Simulation summary

Crystal, Symmetry, System, Functional, Remark, Result, measured
Ta3Mn3Sb2, Pmm2, -, WC, -, net moment 0.7 μB per atom, -
CrGeTe₃, -, "freestanding sheet, +0.8% biaxial strain in its plane", GGA-PBEsol, -, ionization potential 5.0 eV, -
Ag, -, -, optB88-vdW, -, Poisson's ratio (Hill average) 0.368; longitudinal speed of sound in a polycrystal 3.543 km/s; transverse speed of sound in a polycrystal 1.621 km/s; elastic Debye temperature 206.6 K, "Poisson's ratio = 0.37 (fcc, annealed), longitudinal speed of sound = 3600 m/s (typical value), transverse speed of sound = 1.61 km/s (polycrystal, 295 K), Debye temperature = 212 K (from elastic constants)"
LaCuOSe, P4/nmm, -, GGA-PBEsol, -, volume 17 Å³ per atom, volume = 18.19 Å³/atom (diffraction)
rock-salt PbSe, Fm-3m, -, PBEsol0, -, calculated smallest direct gap 1.385 eV, "smallest direct gap = 0.29 eV (rocksalt, 300 K)"
Ti4C3N, R-3m, -0.75% biaxial strain in the (0001) plane, MACE-MPA-0 (machine-learned potential), -, volume 10 Å³ per atom, -
hexagonal ordered Sn₀.₅Si₀.₅C, "P6₃mc, hexagonal", -, PBEsol0, -, calculated smallest direct gap 4.454 eV, -
TiMoS4, P-6m2, +3% biaxial strain in the (0001) plane, r²SCAN+D3(BJ), doubtful, density of states within about 0.2 eV of the Fermi level 0.195 states/eV per atom, -
NaBaTiBiO6, F-43m, -1% uniaxial strain along [001], PET-OMAD-S (machine-learned potential), -, "energy relative to the unstrained cell 1.035 meV/atom; uniaxial stress, positive in tension -2.540 GPa", -
hexagonal MoPt₂Se₈Ta, "P6̄m2, hexagonal", +1.6% uniaxial strain along [1-100], rev-vdW-DF2, -, "density of states within about 0.4 eV of the Fermi level 0.552 states/eV per atom; energy relative to the unstrained cell 1.731 meV/atom; uniaxial stress, positive in tension 1.607 GPa", -
orthorhombic Ga₁₀Ni₂ScY, "Pmmm, orthorhombic", -, r2SCAN meta-GGA, -, density of states within about 0.4 eV of the Fermi level 0.329 states/eV per atom, -
marcasite-type RuAs2, Pnnm, -, PET-OMAD-S+D3(BJ) (machine-learned potential), -, volume 16 Å³ per atom, volume = 16.61 Å³/atom (diffraction)
trigonal ordered Mg₀.₅Hg₀.₅Se, "P3m1, trigonal", -0.75% uniaxial strain along [1-100], GGA-PBEsol, without LO-TO splitting, top optical phonon 271 cm⁻¹, -
trigonal AlGa₂N₃, "P3m1, trigonal", P3m1 order with 17% unlike pairs, DFT-LDA, -, energy of formation -1.1 eV per atom, -
Pb3CdS2Te2, P4/mmm, -, GGA-PBE, doubtful, density of states within about 0.2 eV of the Fermi level 0.124 states/eV per atom, -
trigonal C₃Hf₃Mo₂N₃W, "P31m, trigonal", +2% biaxial strain in the (0001) plane, GGA-PBEsol, -, lattice constant a 5.247 Å; lattice constant c 5.703 Å; density 12.08 g/cm³; mean distance to the nearest neighbour 2.217 Å; shortest distance from W to its first shell of neighbours 2.172 Å; longest distance from W to its first shell of neighbours 2.200 Å, -
rhombohedral InO₃Sc, "R3c, rhombohedral", +2.4% biaxial strain in the (0001) plane, GGA-PBEsol, -, strain normal to the (0001) plane -2.383 %, -
orthorhombic Al₄CuPt, "Cmmm, orthorhombic", -, GGA-PBEsol, -, energy of formation -0.3 eV per atom, -
trigonal ordered In₀.₅Ga₀.₅N, "P3m1, trigonal", at 6 GPa, GGA-PBEsol, -, volume 13 Å³ per atom, -
MnFe2Al, I4/mmm, +1% biaxial strain in the (100) plane, GGA-PBEsol, -, "largest spin moment on one atom 2.191 μB; energy relative to the unstrained cell 3.264 meV/atom; mean in-plane stress, positive in tension 4.774 GPa", -
monoclinic GeSb₂SnTe₅, "Cm, monoclinic", +1% biaxial strain in the (010) plane, PET-OMat-S (machine-learned potential), -, "energy relative to the unstrained cell 1.191 meV/atom; mean in-plane stress, positive in tension 0.551 GPa", -
trigonal ordered Ge₀.₅Si₀.₅C, "P3m1, trigonal", +1.2% biaxial strain in the (11-20) plane, GGA-PBEsol, -, lattice constant a 3.172 Å; lattice constant c 5.241 Å; density 4.572 g/cm³; mean distance to the nearest neighbour 1.922 Å; shortest distance from Ge to its first shell of neighbours 1.954 Å; longest distance from Ge to its first shell of neighbours 2.015 Å, -
cubic AsBaCeNaO₆, "F4̄3m, cubic", "-4.5% biaxial strain in the (001) plane, other dimensions held", LAK, -, calculated band gap 2.7 eV, -
ScSe, Fm-3m, on the lattice of ScS, GGA-PBE, -, elastic constant C44 23.73 GPa, -